LiBH3 in P2_1/c, monoclinic / the RPA on formation and cohesion (on r2SCAN's orbitals) / ΔEf^RPA: -0.342 eV per atom / cohesive energy in the random-phase approximation: 3.14 eV per atom
LaNi3Rh2 in Cmmm, orthorhombic / the RPA on formation and cohesion (on r2SCAN's orbitals) / ΔEf^RPA: -0.299 eV per atom
Sr2BeO3 in C2/c / the RPA on formation and cohesion (on r2SCAN's orbitals) / ΔEf^RPA: -2.95 eV per atom / cohesive energy in the random-phase approximation: 5.22 eV per atom
HgIn2Te2 in Ibam / the RPA on formation and cohesion (on r2SCAN's orbitals) (remark: from fcc In) / ΔEf^RPA: -0.10 eV per atom
SrCa(O2)2 in C2, monoclinic / the RPA on formation and cohesion (on r2SCAN's orbitals) / ΔEf^RPA: -2.17 eV per atom / cohesive energy in the random-phase approximation: 4.32 eV per atom
Mg3BN3 in P63/mmc / the RPA on formation and cohesion (on r2SCAN's orbitals) / ΔEf^RPA: -1.01 eV per atom / cohesive energy in the random-phase approximation: 4.44 eV per atom
Ti2Nb3B6 in Cmmm, orthorhombic / the RPA on formation and cohesion (on r2SCAN's orbitals) (remark: from hcp Ti) / ΔEf^RPA: -0.89 eV per atom
CoNiSi4 in R-3m / the RPA on formation and cohesion (on r2SCAN's orbitals) (remark: from ferromagnetic hcp Co) / ΔEf^RPA: -0.327 eV per atom
Cu4GaSn in P-6m2, hexagonal / the RPA on formation and cohesion (on r2SCAN's orbitals) (remark: from white Sn) / ΔEf^RPA: 0.009 eV per atom
Fe9Co7 in Pm-3m, cubic / the RPA on formation and cohesion (on r2SCAN's orbitals) (remark: from ferromagnetic hcp Co) / ΔEf^RPA: -0.10 eV per atom
Na2SnF6 in P42/mnm / the RPA on formation and cohesion (on r2SCAN's orbitals) (remark: from white Sn) / ΔEf^RPA: -2.90 eV per atom
SrSn3 in I4/mmm, tetragonal / the RPA on formation and cohesion (on r2SCAN's orbitals) (remark: from white Sn) / ΔEf^RPA: -0.458 eV per atom
LaRu2Si2 in I4/mmm / the RPA on formation and cohesion (on r2SCAN's orbitals) / ΔEf^RPA: -0.82 eV per atom
Ti2N in P4/nmm, tetragonal / the RPA on formation and cohesion (on r2SCAN's orbitals) (remark: from hcp Ti) / ΔEf^RPA: -1.26 eV per atom [lab value: Ti2N (P42/mnm): formation enthalpy = -397.4 kJ/mol (handbook value quoted as experimental)]
H-LaBO3 in P21/m / the RPA on formation and cohesion (on r2SCAN's orbitals) / ΔEf^RPA: -3.31 eV per atom
Zr3Co2Zn in P4/mmm, tetragonal / the RPA on formation and cohesion (on r2SCAN's orbitals) (remark: from hcp Zr and ferromagnetic hcp Co) / ΔEf^RPA: -0.22 eV per atom
Co2WAl in Fm-3m / the RPA on formation and cohesion (on r2SCAN's orbitals) (remark: from ferromagnetic hcp Co) / ΔEf^RPA: -0.07 eV per atom
PrNi in Cmcm / the RPA on formation and cohesion (on r2SCAN's orbitals) / ΔEf^RPA: -0.32 eV per atom [lab value: formation enthalpy = -56.2 kJ/mol (CrB type)]
Al2SeS2 in Cc, monoclinic / the RPA on formation and cohesion (on r2SCAN's orbitals) / ΔEf^RPA: -1.25 eV per atom / cohesive energy in the random-phase approximation: 4.10 eV per atom
Sr2CoRuO6 in C2/m, monoclinic / the RPA on formation and cohesion (on r2SCAN's orbitals) (remark: from ferromagnetic hcp Co) / ΔEf^RPA: -1.99 eV per atom
Pd7Sn in Fm-3m, cubic / the RPA on formation and cohesion (on r2SCAN's orbitals) (remark: from white Sn) / ΔEf^RPA: -0.329 eV per atom
La3Ge2Si2 in C2/m, monoclinic / the RPA on formation and cohesion (on r2SCAN's orbitals) / ΔEf^RPA: -0.77 eV per atom
chalcopyrite CuBS2 / the RPA on formation and cohesion (on r2SCAN's orbitals) / ΔEf^RPA: -0.49 eV per atom / cohesive energy in the random-phase approximation: 4.07 eV per atom
LiSnF5 in C2/c, monoclinic / the RPA on formation and cohesion (on r2SCAN's orbitals) (remark: from white Sn) / ΔEf^RPA: -2.75 eV per atom
LiHf2H6 in I4/mmm, tetragonal / the RPA on formation and cohesion (on r2SCAN's orbitals) / ΔEf^RPA: -0.42 eV per atom / cohesive energy in the random-phase approximation: 3.54 eV per atom
CaCu2P2 in I4/mmm / the RPA on formation and cohesion (on r2SCAN's orbitals) / ΔEf^RPA: -0.59 eV per atom / cohesive energy in the random-phase approximation: 3.54 eV per atom
La3Ga3Al2SnO14 in P321 / the RPA on formation and cohesion (on r2SCAN's orbitals) (remark: from white Sn) / ΔEf^RPA: -2.94 eV per atom
Pt11In5 in P2/m / the RPA on formation and cohesion (on r2SCAN's orbitals) (remark: from fcc In) / ΔEf^RPA: -0.486 eV per atom
tetragonal CaTiO3 / the RPA on formation and cohesion (on r2SCAN's orbitals) (remark: from hcp Ti) / ΔEf^RPA: -3.36 eV per atom [lab value: CaTiO3 (perovskite, Pnma): formation enthalpy = -1660.8 kJ/mol (298 K)]
Pd5Au2Sn in I4/mmm, tetragonal / the RPA on formation and cohesion (on r2SCAN's orbitals) (remark: from white Sn) / ΔEf^RPA: -0.361 eV per atom
CoNi3Si4 in P2_1/m, monoclinic / the RPA on formation and cohesion (on r2SCAN's orbitals) (remark: from ferromagnetic hcp Co) / ΔEf^RPA: -0.397 eV per atom
chalcopyrite CuBSe2 in I-42d / the RPA on formation and cohesion (on r2SCAN's orbitals) / ΔEf^RPA: -0.27 eV per atom / cohesive energy in the random-phase approximation: 3.66 eV per atom